At the SCAN+rVV10 level, the neutral point defect Rb_Ag in Cs3RbAg2P2 (space group Pm, #6) (32-atom supercell) shows a calculated widest DOS gap near the Fermi level EF of 0.982 eV and a calculated energy separation between the highest filled and lowest empty states of 0.982 eV.

At the DD-r2SCANH level, the point defect Bi_Ga in β-gallium nitride (1-in-27 replacement) (remark: doubtful) shows a calculated widest DOS gap near the Fermi level EF of 1.508 eV. Experimentally, undoped GaN (zincblende, F-43m) has a band gap of 3.3 eV (0 K, direct).

According to HSE06, the neutral point defect V_Y (site 1 of 2) in Y3Sc2AlN6 (space group C2/m, #12) (36-atom supercell) (remark: doubtful: the moment doesn't fit the electron count, so bands are partly filled on this k-mesh) has a calculated widest DOS gap near the Fermi level EF of 0.951 eV, a calculated energy separation between the highest filled and lowest empty states of 0.000 eV, a total spin magnetic moment of the cell of 2 Bohr magnetons and a largest single-site spin moment (m_max) of 0.443 Bohr magnetons.

According to r2SCAN, BaVO3Cl (space group Pnma, #62) has a calculated widest DOS gap near the Fermi level EF of 2.516 eV and a calculated energy separation between the highest filled and lowest empty states of 2.516 eV.

According to HSE06, Pb3O4 (red lead) (space group P42/mbc, #135) has a calculated widest DOS gap near the Fermi level EF of 2.169 eV and a calculated energy separation between the highest filled and lowest empty states of 2.169 eV. As measured, Pb3O4 (P42/mbc) has a band gap of 2.14 eV (red lead).

According to r2SCAN+rVV10, Mg2Pb3S5 (space group C2/m, #12) has a calculated widest DOS gap near the Fermi level EF of 0.430 eV and a calculated energy separation between the highest filled and lowest empty states of 0.430 eV.

At the HSE06 level, the point defect Zr_Cu in delafossite copper gallium oxide (7.69% Zr substitution) shows a calculated widest DOS gap near the Fermi level EF of 1.188 eV, a calculated energy separation between the highest filled and lowest empty states of 0.337 eV and a total spin magnetic moment of the cell of 3 Bohr magnetons. Experimentally, undoped CuGaO2 (R-3m) has a band gap of 2.55 eV (powder, optical absorption).

At the HSE06 level, Ga2B4As3Sb3 (space group P3m1, #156) shows a calculated widest DOS gap near the Fermi level EF of 0.881 eV and a calculated energy separation between the highest filled and lowest empty states of 0.881 eV.